First-principles data

MACE-MPA-0+D3(BJ) (machine-learned potential) run on Bi₄SSeTe₄ (C2/m) finished: bulk modulus = 36 GPa
DFT-PBE run on In₅GaP₃As₃ (P31m) finished: bulk modulus = 55 GPa
DFT-PBEsol run on W₂CSi (P6̄m2) finished: bulk modulus = 301 GPa
MACE-MPA-0 (machine-learned potential) run on AgInAsCl (P3m1) finished: bulk modulus = 37 GPa
GFN1-xTB (tight binding) run on α-germanium finished: bulk modulus = 69 GPa [experiment: bulk modulus 77 GPa (diamond cubic)]
PET-OMat-S (machine-learned potential) run on Sc₂Hf₂Cu₃Ag (I4mm) finished: bulk modulus = 95 GPa
MACE-MPA-0 (machine-learned potential) run on cubic perovskite lead metastannate (Pm3̄m) finished: bulk modulus = 148 GPa
DFT-PBE run on Li₄Ag₄SO₃ (Imm2) finished: bulk modulus = 53 GPa
DFT-PBEsol run on Cu₂InAlO₄ (C2/m) finished: bulk modulus = 153 GPa
PET-MAD-S 1.6 (machine-learned potential) run on TiMo₃CN₃ (P3m1) finished: bulk modulus = 267 GPa
MACE-MPA-0 (machine-learned potential) run on In₂Al₈P₅As₅ (Cm) finished: bulk modulus = 82 GPa
DFT-PBE run on ordered Al₀.₅Ga₀.₅N (Cm) finished: bulk modulus = 183 GPa
MACE-MPA-0 (machine-learned potential) run on Na₂Pt₄Se₃S₃ (Cm) finished: bulk modulus = 33 GPa
MEAM (force field) run on CoCu (P-6m2) finished: bulk modulus = 197 GPa
DFT (LDA) run on TiSnSe4 (P2/m) finished: bulk modulus = 41 GPa
DFT-PBEsol run on CeNiAs (P6₃/mmc) finished: bulk modulus = 116 GPa
PET-OMat-S (machine-learned potential) run on Cu₆Zn (C2/m) finished: bulk modulus = 133 GPa
SevenNet-l3i5 (machine-learned potential) run on Ag11CuSn4 (Pmm2) finished: bulk modulus = 82 GPa
MACE-MPA-0 (machine-learned potential) run on HfGe₂SiO₈ (Cmmm) finished: bulk modulus = 223 GPa
EAM (force field) run on TiMoW2Fe8 (P3m1) finished: bulk modulus = 218 GPa
DFT-PBE run on 3C-SiC (F-43m) finished: bulk modulus = 213 GPa [experiment: bulk modulus 224 GPa (β (cubic))]
DFT-PBEsol run on Al₂NP (P3m1) finished: bulk modulus = 117 GPa
SevenNet-0 (machine-learned potential) run on HfSiC₂ (P3m1) finished: bulk modulus = 196 GPa
SevenNet-0 (machine-learned potential) run on Sn2GeSiO8 (Pm) finished: bulk modulus = 212 GPa